Calculated properties

Compound & Symmetry & Case & experiment & Theory & Remark & Calculated bandgap [eV] \\
\hline
CuInO₂ & P4mm & at 9 GPa & - & GGA-PBEsol & - & 0.00 \\
Al₅InN₆ & Cm & +1.2% biaxial strain in the (100) plane & - & HSE06@PBE & - & 3.88 \\
CoNiSi4 & P4/mmm & -2% biaxial strain in the (001) plane & - & GGA-PBEsol & - & 0.00 \\
cubic AlBiO₃ & - & - & - & r²SCAN & - & 2.10 \\
NiPd₂Pt & Pmm2 & - & - & optB88-vdW & - & 0.00 \\
Be₃CdS₃Se & R3m & on the lattice of Be3ZnS3Se & - & r2SCANh & - & 1.69 \\
BrCrS & Pmmn & - & optical gap 1.34 eV (295 K, exciton resonance from polarised reflectance) & DFT-LDA & doubtful: the gap is so narrow that the bands may be crossed or inverted & 0.07 \\
GeSi₃ & P3m1 & +2.4% biaxial strain in the (0001) plane & - & GGA-PBE & - & 0.30 \\
CuAu-ordered AlAs₂Ga & P4̄m2 & +1.5% uniaxial strain along [100] & - & HSE06@PBE & - & 1.71 \\
GeMoSi₃W & P4mm & +1% biaxial strain in the (001) plane & - & DFT-LDA & - & 0.00 \\
O₃PbSn & Amm2 & - & O3PbSn (Fd-3m): band gap 2.8 eV (powder, UV-vis diffuse reflectance) & GGA-PBEsol & - & 1.18 \\
YCuTe2 & P3m1 & +2.4% biaxial strain in the (10-10) plane & unstrained YCuTe2 (low-temperature trigonal, P-3m1): band gap 0.6 eV (ceramic) & GLLB-SC & - & 1.18 \\
O₈TiV₂W & Pm & on the lattice of Nb2WTiO8 & - & GGA-PBE & - & 0.00 \\
NaO4I & F-43m & - & - & PBE+D3 & - & 1.97 \\
CsCl-type HgMn & - & - & band gap 0 eV (metallic, no gap) & r2SCAN+rVV10 & - & 0.00 \\
LaIr5 & P6/mmm & - & band gap 0 eV (D2d, a metal, no gap) & GGA-PBEsol & - & 0.00 \\